Computed values

4H-carborundum, Gd-on-Si substitution, polytype 4H, cubic (k) Si site, charge state -1, N$_{def}$ = 1E20 cm^-3, temperature 300 K, RTA solution, carrier scattering of phonons omitted by PBEsol (partly with r2SCAN force constants) + T-matrix and Boltzmann transport (remark: the same calculation in r2SCAN missed its lab check on dopants that give free carriers; the defect's scattering is probably a little low; from a small supercell, whose images affect the defect strongly) → phonon frequency (below which 50% of the heat is carried) 5.7 THz, phonon mean free path (below which 50% of the heat is carried) 87 nm
clean Si(001)-2×1, band of the Si-Sn stretch of SnH3 bonded to Si (mixed with the motion of the slab's own bonds; one mode per cell) at the reacting site after the step SnH4(g) → SnH3* + H* (at the two atoms of one dimer (bare Si and bare Si)), 2.4 nm² cell by PBEsol (remark: the product may have lower forms; less sure, as it couples to atoms that were held) → harmonic wavenumber 370 cm-1
non-crystalline HfO$_{2}$ with 6.7 surface OH groups per square nanometer, reaction O-[C4H12NSi]* + HfCp2Cl2 → O-Hf(C5H5)2Cl* + [C4H12NSi]Cl (HfCp2Cl2 = dichlorobis(cyclopentadienyl)hafnium) at a full inhibitor layer of bis(dimethylamino)dimethylsilane (bound by SiMe2(NMe2)2 + H* → SiC4H12N* + C2H7N; 1.7 per nm²), less one molecule per cell,, cell footprint 1.19 nm² by HSE06-D3(BJ)//r2SCAN+rVV10 (remark: not checked against measurements; one patch of a glass that a learned potential made) → reaction energy (from the separated reactants to the adsorbed products) 0.78 eV, reaction energy (from the separated reactants to the separated products) 0.74 eV
a shorted capacitor of polar (Pca21) ZrO2 (111) between Ir(111) electrodes, 6 cation planes thick, fcc Ir strained to fit the film, abrupt single-domain model, polarization counted from cubic fluorite by TASK on r2SCAN+rVV10 geometries (remark: the same calculation in HSE06 missed its lab check) → electron barrier (interface that the polarization points away from) 2.29 eV, electron barrier (interface that the polarization points toward) 2.49 eV, hole barrier (interface that the polarization points away from) 2.80 eV, hole barrier (interface that the polarization points toward) 2.59 eV
Al in the Σ5 (001) twist grain boundary of FCC Ir, area per solute atom of 0.74 nm² by RPBE (remark: only its sign in r2SCAN was checked against measurements) → Rice-Wang change in the work of separation per solute atom (negative if embrittling) (solute at its most stable site on either fracture surface) -0.18 eV
zinc-blende GaAs [F-43m], B on Ga's site next to O on As's site, in its lowest form at each charge by HSE06 → change in formation energy at a hydrostatic volume change of -1.5% (charge +1, Fermi level at the valence band top) -52 meV, change in formation energy at a hydrostatic volume change of +1.5% (charge +1, Fermi level at the valence band top) 32 meV, change in formation energy at -2% biaxial strain in the (001) plane in the most favourable orientation (charge +1, Fermi level at the valence band top) -194 meV, change in formation energy at +2% biaxial strain in the (001) plane in the most favourable orientation (charge +1, Fermi level at the valence band top) 80 meV, change in formation energy at -1% strain under uniaxial stress along [110] in the most favourable orientation (charge +1, Fermi level at the valence band top) -12 meV, change in formation energy at +1% strain under uniaxial stress along [110] in the most favourable orientation (charge +1, Fermi level at the valence band top) 1 meV
clean Mo(110), reaction MoCl5 → MoCl5* (between the inhibitors) at a full inhibitor layer of butanal (bound by butanal → C4H7O* + ½ H2; 5.9 per nm²), less one molecule per cell,, cell footprint 1.54 nm² by rev-vdW-DF2//r2SCAN+rVV10 (remark: not checked against measurements; the inhibitors move aside, over an unknown barrier; the top may be a constrained point on the way into the layer) → transition-state energy (relative to the separated reactants) -0.99 eV
amorphous phase of TiO$_{2}$, reaction Ti-O + NH3 → Ti-NH2 + H-O of one molecule with one Ti-O bond, at the saddle point of the reaction at a single typical 1.92 Å bond, target Ti 6-fold coordinated by O, leaving O 3-fold by Ti at 97° and 155° to the bond by r2SCAN+rVV10 (remark: a learned potential made the glass; other bonds change too; the attacked bond doesn't fully break) → Bader charge of the attacked Ti 2.29 e, Bader charge of the leaving O -1.16 e, Bader charge of the molecule's N -1.41 e, Bader charge of the transferred H 0.56 e
the reaction CH3N* → CH3* + N* on Hf/N-terminated HfN(100) by r2SCAN+rVV10//rev-vdW-DF2 (remark: not checked against measurements; the program warned about an electronic state) → reaction energy (each species adsorbed separately) 0.21 eV
IrAl [Pm$\bar{3}$m], freestanding (110) thin film (t = 0.64 nm), slab of 3 atomic layers, ordered O adlayer (7.9 atoms/nm²) on the top surface, 300 K, transport along [1$\bar{1}$0] by PBEsol + non-self-consistent spin-orbit coupling on rescaled r2SCAN geometries (remark: not checked against measurements) → ballistic conductance per width 3.56 G₀/nm, ballistic conductance per cross-sectional area 0.435 ×10¹⁵ S/m², ratio to the bulk's ballistic conductance per area 1.42, ratio to the bulk's conductivity (at the same constant relaxation time) 0.667, ratio to the clean film's ballistic conductance (along the same crystal direction) 0.695
wurtzite AlN [P63mc], Mn on Al's site by HSE06 (remark: this method missed its lab check on levels) → zero phonon line (electron capture at charge 0) 3.31 eV, relaxation energy (electron capture at charge 0) 0.86 eV, mean phonon energy (electron capture at charge 0) 88 meV, lower bound on the Huang Rhys factor (electron capture at charge 0) 9.8, classical barrier to nonradiative capture (electron capture at charge 0) 1.75 eV, emission peak if radiative (electron capture at charge 0) 2.45 eV
methylated amorphous SiO$_{2}$ as a model for SiOCH, with 2.8 Si–CH$_{3}$ nm⁻² and 1.4 OH nm⁻², SiH3Cl adsorbed, cell footprint 1.45 nm² by HSE06-D3(BJ)//r2SCAN+rVV10 (remark: not checked against measurements; one patch of a glass that a learned potential made; the slab may have a lower form) → molecular adsorption energy (negative if bound) -0.55 eV
Al_4 on clean MgO(100), adsorption only, no surface reaction by PBEsol (remark: the same calculation in r2SCAN+rVV10 missed its lab check) → energy of the heaped or upright form less the flat-lying form 0.72 eV
amorphous In-Ga-Zn-O (In:Ga:Zn = 2:1:2), Zn atom (bonded to 4 O at 1.91 to 2.07 Å), pristine structure from quench run 2 by r²SCAN (remark: such values missed their lab check; a learned potential made the glass; the sign means little, as η is near 1) → quadrupole coupling C_Q of ⁶⁷Zn 18.3 MHz, field-gradient asymmetry η 0.97
aqueous oxidation of the Si-P bond of SiH2(OH)-PH2 (a cluster model of phosphorus-doped silicon) by H2O2, alternative path (not the lowest found) via multi-step oxidation, 3 extra explicit waters, 1 M etchant by ωB97M-V/SMD//B3LYP-D4 (remark: this method missed its lab check; probably too high, as this functional overestimates saddles with a long O-O bond) → Gibbs energy barrier at 25 °C (largest rise from the reactants or any minimum reached first) 125.8 kJ/mol
niobium tin carbide MAX phase by PBEsol → lattice constant a 3.2301 Å, lattice constant c 13.7607 Å; vs experiment: a = 3.238 Å (powder, X-ray diffraction)
Rh adatom on the Si-terminated (001) surface of MnP-type RhSi, bulk-truncated surface, most stable termination by PBEsol + transition-state theory with r2SCAN vibrations (remark: the same calculation in r2SCAN missed its lab check on pure metals' adatoms; its lowest form is Si vacancy plus Si adatom plus Rh adatom; a lower path may exist; may depend on the cell's size; this ideal face wouldn't be stable in equilibrium) → log10 of the defect's own diffusion coefficient in cm²/s at 300 °C (across [010]) -17.7, log10 of the surface mass-transport diffusivity δD in cm³/s at 100 °C (across [010], stoichiometric crystal) -39.8, log10 of the surface mass-transport diffusivity δD in cm³/s at 300 °C (across [010], stoichiometric crystal) -29.5, log10 of the surface mass-transport diffusivity δD in cm³/s at 400 °C (across [010], stoichiometric crystal) -26.7
SiO$_{2}$-covered Si$_{3}$N$_{4}$, Si atom (bonded to 4 N at 1.74 to 1.80 Å; 6.8 Å into the amorphous Si3N4 from the interface) in a stack by HSE06 (remark: one small model of the interface) → intrinsic-atomic-orbital (IAO) charge of Si (ground state) 1.45 e
a 6-atom Ni cluster on Cu(111), lowest heaped or upright form by r2SCAN+rVV10 → shortest Ni-Ni distance within the cluster 2.32 Å, shortest distance to a surface Cu atom 2.34 Å, net Bader charge on the cluster 0.10 e, net Hirshfeld spin moment on the cluster 5.5 μB, adhesion energy against the free cluster frozen in this shape (positive if bound) 9.53 eV
electron-impact ion-pair formation from gas-phase CdI$_{2}$ giving CdI⁺ and I⁻ by B2GP-PLYP-D3(BJ)//ωB97X-D3(BJ) (remark: not checked against measurements) → thermochemical threshold energy at 0 K 8.04 eV
amorphous In-Ga-Zn oxide (In:Ga:Zn = 2:2:1), O atom (bonded to 3 Ga at 1.87 to 1.98 Å), defect-free, quenched sample 2 by r2SCAN with semicore states (remark: such values missed their lab check; a learned potential made the glass) → quadrupole coupling C_Q of ¹⁷O 6.21 MHz
NH$_{2}$/NH-terminated β-Si$_{3}$N$_{4}$(0001) (6.0 NH$_{2}$ nm⁻², 6.0 NH nm⁻²), band of the antisymmetric N-H stretch of NH2 bonded to Hf and Si (mixed with the N-H stretch of weakly hydrogen-bonded NH bonded to two Si; one mode per cell) at the reacting site after the step N-H* + Hf(NMe2)4 → N-Hf(NMe2)3* + HNMe2, cell covering 1.5 square nanometres by rev-vdW-DF2 (remark: not checked against measurements; the product may have lower forms) → infrared intensity (per cell, field normal to the surface) 3.9 km/mol
gas-phase reaction Mg(triaz)2 → Mg(triaz) + triaz, triaz: 1,3-diisopropyltriazenido by a collision-limit estimate on ωB97M-V//PBE0-D3(BJ) (remark: not checked against measurements) → log10 of an upper bound on the high-pressure rate constant in s⁻¹ (200 °C) -27.3, log10 of an upper bound on the high-pressure rate constant in s⁻¹ (300 °C) -18.8, log10 of an upper bound on the high-pressure rate constant in s⁻¹ (400 °C) -12.8
aqueous half-reaction [Fe(C4H4O6)(H2O)4]⁺ + e⁻ ⇌ [Fe(C4H4O6)(H2O)3] + H2O, ligand, in any protonation state: L-tartrate by r2SCAN-D4/SMD//B3LYP-D4 with 12 explicit outer waters (remark: the method's mean absolute error on like measurements is 0.30 V) → standard reduction potential vs SHE 0.21 V